DFT results

Crystal; Symmetry; System; Theory; Remark; Result; experimental value
Cu2ZnSiTeSe3; #8; T = 600 K; r²SCAN; -; "lattice contribution to the thermal conductivity parallel to a 2.5 W m⁻¹ K⁻¹; lattice thermal conductivity along the b axis 2.4 W m⁻¹ K⁻¹; lattice thermal conductivity along the c axis 2.3 W m⁻¹ K⁻¹"; -
Ag3SnP7; P21/m; at 300 K; r²SCAN; -; "lattice contribution to the thermal conductivity parallel to a 3.0 W m⁻¹ K⁻¹; lattice thermal conductivity along the b axis 2.7 W m⁻¹ K⁻¹; lattice thermal conductivity along the c axis 2.8 W m⁻¹ K⁻¹"; thermal conductivity = 1.5 W/(m K) (polycrystal, 295 K, less the electrons' part, lattice part of the measured thermal conductivity)
CFTS (Cu2FeSnS4); #121; T = 300 K; r²SCAN; -; "κ_lat 8.7 W m⁻¹ K⁻¹; isotope-pure lattice thermal conductivity (LTC) 8.8 W m⁻¹ K⁻¹; lattice thermal conductivity at a grain size of 100 nm 3.7 W m⁻¹ K⁻¹; lattice thermal diffusivity (D_lat) 4.5 mm²/s; volumetric heat capacity at constant volume 1.92 MJ/(m³ K); specific-heat-weighted anharmonic phonon linewidth in percent of frequency 2.2"; -
zinc metavanadate (ZnV2O6); #60; T = 600 K; r²SCAN; -; "κ_lat 2.2 W m⁻¹ K⁻¹; isotope-pure lattice thermal conductivity (LTC) 2.2 W m⁻¹ K⁻¹; lattice thermal conductivity at a grain size of 100 nm 2.1 W m⁻¹ K⁻¹; lattice thermal diffusivity (D_lat) 0.58 mm²/s; volumetric heat capacity at constant volume 3.76 MJ/(m³ K); specific-heat-weighted anharmonic phonon linewidth in percent of frequency 6.3"; -
RuAsO4; #109; T = 300 K; r²SCAN; -; "lattice contribution to the thermal conductivity parallel to a 12 W m⁻¹ K⁻¹; lattice thermal conductivity along the b axis 12 W m⁻¹ K⁻¹; lattice thermal conductivity along the c axis 18 W m⁻¹ K⁻¹"; -
Li7UO6; #146; T = 300 K; r²SCAN+U; -; "lattice contribution to the thermal conductivity parallel to a 3.6 W m⁻¹ K⁻¹; lattice thermal conductivity along the b axis 3.6 W m⁻¹ K⁻¹; lattice thermal conductivity along the c axis 4.8 W m⁻¹ K⁻¹"; -
FeAs2O6; #12; T = 600 K; r²SCAN+U; -; "κ_lat 8.0 W m⁻¹ K⁻¹; isotope-pure lattice thermal conductivity (LTC) 8.0 W m⁻¹ K⁻¹; lattice thermal conductivity at a grain size of 100 nm 6.3 W m⁻¹ K⁻¹; lattice thermal diffusivity (D_lat) 2.2 mm²/s; volumetric heat capacity at constant volume 3.66 MJ/(m³ K); specific-heat-weighted anharmonic phonon linewidth in percent of frequency 2.2"; -
Ni2Te3O8; #15; T = 600 K; r²SCAN+U; -; "κ_lat 2.0 W m⁻¹ K⁻¹; isotope-pure lattice thermal conductivity (LTC) 2.0 W m⁻¹ K⁻¹; lattice thermal conductivity at a grain size of 100 nm 1.7 W m⁻¹ K⁻¹; lattice thermal diffusivity (D_lat) 0.74 mm²/s; volumetric heat capacity at constant volume 2.71 MJ/(m³ K); specific-heat-weighted anharmonic phonon linewidth in percent of frequency 5.0"; -
Rh2Te2IBr; Cm; at 300 K; r²SCAN+rVV10; -; "lattice contribution to the thermal conductivity parallel to a 2.6 W m⁻¹ K⁻¹; lattice thermal conductivity along the b axis 11 W m⁻¹ K⁻¹; lattice thermal conductivity along the c axis 7.8 W m⁻¹ K⁻¹"; -
apatite-type Ba5Os3O15Cl; -; T = 600 K; r²SCAN; -; "lattice contribution to the thermal conductivity parallel to a 0.58 W m⁻¹ K⁻¹; lattice thermal conductivity along the b axis 0.58 W m⁻¹ K⁻¹; lattice thermal conductivity along the c axis 0.67 W m⁻¹ K⁻¹"; -
HfGeS4; #36; T = 300 K; r²SCAN+rVV10; -; "κ_lat 10 W m⁻¹ K⁻¹; isotope-pure lattice thermal conductivity (LTC) 11 W m⁻¹ K⁻¹; lattice thermal conductivity at a grain size of 100 nm 5.9 W m⁻¹ K⁻¹; lattice thermal diffusivity (D_lat) 6.0 mm²/s; volumetric heat capacity at constant volume 1.71 MJ/(m³ K); specific-heat-weighted anharmonic phonon linewidth in percent of frequency 0.81"; -
MoAl12; #204; T = 600 K; r²SCAN; "metallic, and in good metals electrons carry most of the heat; by r2SCAN, their part is 33 W/(m K) at 300 K; the lattice part leaves out scattering by electrons, so may be too high"; "κ_lat 2.8 W m⁻¹ K⁻¹; isotope-pure lattice thermal conductivity (LTC) 2.8 W m⁻¹ K⁻¹; lattice thermal conductivity at a grain size of 100 nm 2.5 W m⁻¹ K⁻¹; lattice thermal diffusivity (D_lat) 1.2 mm²/s; volumetric heat capacity at constant volume 2.44 MJ/(m³ K); specific-heat-weighted anharmonic phonon linewidth in percent of frequency 3.1"; -
BiInSeS2; #11; T = 300 K; r²SCAN+rVV10; -; "lattice contribution to the thermal conductivity parallel to a 0.89 W m⁻¹ K⁻¹; lattice thermal conductivity along the b axis 1.5 W m⁻¹ K⁻¹; lattice thermal conductivity along the c axis 1.0 W m⁻¹ K⁻¹"; -
Y3AlVS7; #173; T = 600 K; r²SCAN; -; "lattice contribution to the thermal conductivity parallel to a 0.97 W m⁻¹ K⁻¹; lattice thermal conductivity along the b axis 0.97 W m⁻¹ K⁻¹; lattice thermal conductivity along the c axis 1.6 W m⁻¹ K⁻¹"; -
Mn5O8; #12; T = 300 K; r²SCAN+U; -; "κ_lat 14 W m⁻¹ K⁻¹; isotope-pure lattice thermal conductivity (LTC) 14 W m⁻¹ K⁻¹; lattice thermal conductivity at a grain size of 100 nm 8.2 W m⁻¹ K⁻¹; lattice thermal diffusivity (D_lat) 4.8 mm²/s; volumetric heat capacity at constant volume 2.88 MJ/(m³ K); specific-heat-weighted anharmonic phonon linewidth in percent of frequency 1.0"; -
indium monosulfide (InS); #166; T = 600 K; r²SCAN+rVV10; -; "κ_lat 4.4 W m⁻¹ K⁻¹; isotope-pure lattice thermal conductivity (LTC) 4.4 W m⁻¹ K⁻¹; lattice thermal conductivity at a grain size of 100 nm 3.1 W m⁻¹ K⁻¹; lattice thermal diffusivity (D_lat) 2.8 mm²/s; volumetric heat capacity at constant volume 1.53 MJ/(m³ K); specific-heat-weighted anharmonic phonon linewidth in percent of frequency 1.9"; -
FrAuSiS3; #12; T = 600 K; r²SCAN+rVV10; -; "lattice contribution to the thermal conductivity parallel to a 0.37 W m⁻¹ K⁻¹; lattice thermal conductivity along the b axis 0.37 W m⁻¹ K⁻¹; lattice thermal conductivity along the c axis 0.58 W m⁻¹ K⁻¹"; -
SRO (SrRuO3); #11; T = 300 K; r²SCAN; -; "κ_lat 8.7 W m⁻¹ K⁻¹; isotope-pure lattice thermal conductivity (LTC) 8.8 W m⁻¹ K⁻¹; lattice thermal conductivity at a grain size of 100 nm 5.9 W m⁻¹ K⁻¹; lattice thermal diffusivity (D_lat) 3.5 mm²/s; volumetric heat capacity at constant volume 2.50 MJ/(m³ K); specific-heat-weighted anharmonic phonon linewidth in percent of frequency 1.3"; SrRuO3 (perovskite, Pnma): thermal conductivity = 5.97 W/(m K)
Sm2ReO5; #85; T = 300 K; r²SCAN; -; "lattice contribution to the thermal conductivity parallel to a 3.8 W m⁻¹ K⁻¹; lattice thermal conductivity along the b axis 3.8 W m⁻¹ K⁻¹; lattice thermal conductivity along the c axis 4.5 W m⁻¹ K⁻¹"; -
langasite Ba3Fe3NbSi2O14; -; T = 300 K; r²SCAN+U; -; "lattice contribution to the thermal conductivity parallel to a 1.7 W m⁻¹ K⁻¹; lattice thermal conductivity along the b axis 1.7 W m⁻¹ K⁻¹; lattice thermal conductivity along the c axis 2.7 W m⁻¹ K⁻¹"; -
CrVS4; #187; T = 300 K; r²SCAN+rVV10; -; "lattice contribution to the thermal conductivity parallel to a 71 W m⁻¹ K⁻¹; lattice thermal conductivity along the b axis 71 W m⁻¹ K⁻¹; lattice thermal conductivity along the c axis 3.4 W m⁻¹ K⁻¹"; -
Cd2P3Cl; #15; T = 300 K; r²SCAN; -; "lattice contribution to the thermal conductivity parallel to a 2.0 W m⁻¹ K⁻¹; lattice thermal conductivity along the b axis 1.3 W m⁻¹ K⁻¹; lattice thermal conductivity along the c axis 2.4 W m⁻¹ K⁻¹"; -
LaUO2Cl2; #99; T = 300 K; r²SCAN+U; -; "lattice contribution to the thermal conductivity parallel to a 4.3 W m⁻¹ K⁻¹; lattice thermal conductivity along the b axis 4.3 W m⁻¹ K⁻¹; lattice thermal conductivity along the c axis 1.6 W m⁻¹ K⁻¹"; -
Bi3ScS6; #11; T = 300 K; r²SCAN+rVV10; -; "κ_lat 0.85 W m⁻¹ K⁻¹; isotope-pure lattice thermal conductivity (LTC) 0.85 W m⁻¹ K⁻¹; lattice thermal conductivity at a grain size of 100 nm 0.79 W m⁻¹ K⁻¹; lattice thermal diffusivity (D_lat) 0.53 mm²/s; volumetric heat capacity at constant volume 1.61 MJ/(m³ K); specific-heat-weighted anharmonic phonon linewidth in percent of frequency 6.8"; -
orthoferrite SmFeO3; Pnma; at 300 K; r²SCAN+U; -; "κ_lat 6.2 W m⁻¹ K⁻¹; isotope-pure lattice thermal conductivity (LTC) 6.3 W m⁻¹ K⁻¹; lattice thermal conductivity at a grain size of 100 nm 3.9 W m⁻¹ K⁻¹; lattice thermal diffusivity (D_lat) 2.2 mm²/s; volumetric heat capacity at constant volume 2.84 MJ/(m³ K); specific-heat-weighted anharmonic phonon linewidth in percent of frequency 2.4"; -
Ga2Si2O7; #14; T = 600 K; r²SCAN; -; "κ_lat 5.0 W m⁻¹ K⁻¹; isotope-pure lattice thermal conductivity (LTC) 5.0 W m⁻¹ K⁻¹; lattice thermal conductivity at a grain size of 100 nm 3.6 W m⁻¹ K⁻¹; lattice thermal diffusivity (D_lat) 1.5 mm²/s; volumetric heat capacity at constant volume 3.29 MJ/(m³ K); specific-heat-weighted anharmonic phonon linewidth in percent of frequency 3.3"; -
SrMn6O11; #36; T = 300 K; r²SCAN+U; -; "lattice contribution to the thermal conductivity parallel to a 5.0 W m⁻¹ K⁻¹; lattice thermal conductivity along the b axis 3.0 W m⁻¹ K⁻¹; lattice thermal conductivity along the c axis 3.5 W m⁻¹ K⁻¹"; -
Tb2Te4O11; #15; T = 600 K; r²SCAN; -; "lattice contribution to the thermal conductivity parallel to a 1.9 W m⁻¹ K⁻¹; lattice thermal conductivity along the b axis 1.5 W m⁻¹ K⁻¹; lattice thermal conductivity along the c axis 1.4 W m⁻¹ K⁻¹"; -
CaBi2RuO8; #10; T = 300 K; r²SCAN; -; "lattice contribution to the thermal conductivity parallel to a 4.1 W m⁻¹ K⁻¹; lattice thermal conductivity along the b axis 4.3 W m⁻¹ K⁻¹; lattice thermal conductivity along the c axis 4.0 W m⁻¹ K⁻¹"; -
Na3Mn2SbO6; #12; T = 300 K; r²SCAN+U; -; "lattice contribution to the thermal conductivity parallel to a 6.2 W m⁻¹ K⁻¹; lattice thermal conductivity along the b axis 5.9 W m⁻¹ K⁻¹; lattice thermal conductivity along the c axis 4.5 W m⁻¹ K⁻¹"; -
Au2SeS; #8; T = 300 K; r²SCAN+rVV10; -; "κ_lat 9.1 W m⁻¹ K⁻¹; isotope-pure lattice thermal conductivity (LTC) 9.2 W m⁻¹ K⁻¹; lattice thermal conductivity at a grain size of 100 nm 6.0 W m⁻¹ K⁻¹; lattice thermal diffusivity (D_lat) 5.3 mm²/s; volumetric heat capacity at constant volume 1.72 MJ/(m³ K); specific-heat-weighted anharmonic phonon linewidth in percent of frequency 0.62"; -
RbKS; Pnma; at 300 K; r²SCAN+rVV10; -; "κ_lat 1.0 W m⁻¹ K⁻¹; isotope-pure lattice thermal conductivity (LTC) 1.0 W m⁻¹ K⁻¹; lattice thermal conductivity at a grain size of 100 nm 0.84 W m⁻¹ K⁻¹; lattice thermal diffusivity (D_lat) 0.80 mm²/s; volumetric heat capacity at constant volume 1.27 MJ/(m³ K); specific-heat-weighted anharmonic phonon linewidth in percent of frequency 4.2"; -